Calculated properties

wurtzite InN, -0.75% biaxial strain in the (0001) plane
functional: PBE
atomic volume: 16 Å^3/atom
measured: unstrained InN (P63mc): volume = 15.39 Å³/atom (diffraction)

WTe2, two-dimensional structure, +0.75% biaxial strain in its plane
functional: PBE
average nearest-neighbor distance: 2.748 Å
vertical height h between the lowest and highest atoms: 3.615 Å
shortest center-to-vertex distance in the W coordination polyhedron: 2.748 Å
longest W bond length in the first coordination shell: 2.748 Å

VNbCN (space group R3m), -2.4% biaxial strain in the (0001) plane
functional: MACE-MPA-0 (machine-learned potential)
atomic volume: 10 Å^3/atom

SbI3, sheet
functional: PBEsol
E_vac − E_VBM: 6.1 eV